* Sc3Mg2Cu [P4/mmm, tetragonal]: r²SCAN colour CIELAB (L*) 79, colour CIELAB (a*) 0.00, colour CIELAB (b*) 7, colour CIELAB (C*) 7
* L12 TiAl3 [Pm-3m]: r²SCAN bulk modulus 116 GPa [measured: TiAl3 (I4/mmm): bulk modulus = 97 GPa (ultrasonic pulse echo)]
* AcPuTe2 [R-3m, rhombohedral]: r2SCAN+rVV10 nearest neighbours (Pu–Te) 3.18 Å, nearest neighbours (Ac–Te) 3.33 Å
* KAuNpSe3 [Cmcm, orthorhombic]: r2SCAN+rVV10 shifted to the HSE06 gap refractive index at 589 nm (along a) 3.39, refractive index at 589 nm (along b) 2.74, refractive index at 589 nm (along c) 3.48
* BaAgPS4 [I-4, tetragonal]: r2SCAN+rVV10 shifted to the HSE06 gap onset of direct absorption at 1 per μm 3.37 eV, calculated onset above band gap 0.02 eV, onset of direct absorption at 10 per μm 3.88 eV, direct absorption at 589 nm 0.00 per μm, efficiency of an ideal solar cell 0.5 μm thick by direct absorption 1.8 %
* C13H13ClN2O [P-1]: HSE06 calculated band gap 2.45 eV
* AuSc6Se5 [C2/m, monoclinic]: r²SCAN volume 20.7 Å³/atom
* Ca3Au9Zn2 [Immm, orthorhombic]: r²SCAN mean Bader basin volume (Ca) 13.8 Å³, mean Bader basin volume (Au) 24.4 Å³, mean Bader basin volume (Zn) 13.6 Å³
* Ra2PuO2(PO4)2 [C2/m]: r²SCAN effective density of valence states at 300 K 5.3e+20 per cm³, distance to the next valence band of its spin 0.10 eV, distance to the valence top of the other spin 0.15 eV
* Cs4CaCd3Cl12 [Im-3m, cubic]: r2SCAN+rVV10 formation energy -2.07 eV/atom
* Rh3AuGe4 [Pm, monoclinic]: r²SCAN states at the Fermi level 0.19 per eV per atom
* Ba2Zn3Al [Fmmm]: r²SCAN volume 29.4 Å³/atom
* RbNaMnCl4 [P21/m, monoclinic]: r2SCAN+U+rVV10 electron mass (at 6° from the normal to the bc plane) 0.52 m_e, electron mass (along b) 0.54 m_e, electron mass (at 6° from c) 0.60 m_e
* CeGdCu2O2Se2 [P4mm, tetragonal]: r²SCAN electron density of states mass 1.3 m_e, effective density of conduction states at 300 K 3.8e+19 per cm³, distance to the next conduction band of its spin 0.41 eV, distance to the conduction bottom of the other spin 0.32 eV, hole mass 20 m_e, hole density of states mass 9.2 m_e
* YHfPd2 [R-3m, rhombohedral]: r²SCAN interband ε2 (3 eV) 10, interband ε2 (5 eV) 8.8
* Cs2NaFeF6 [Fm-3m, cubic]: r2SCAN+U volume 16.6 Å³/atom [measured: volume = 16.68 Å³/atom (diffraction)]